First-principles data

Measurements on PbTiO3 (P4mm) find a Debye temperature of 337 K (polycrystal, calorimetric, specific heat). PBEsol gives tetragonal PbTiO3 (P4mm) a Debye temperature from elastic constants of 343.7 K.

PET-OMAD-S (machine-learned potential) predicts that MgKAs (P4/nmm, #129) has a wavenumber of the lowest-lying optical phonon at the Brillouin zone centre (negative if imaginary) of 98.57 cm⁻¹.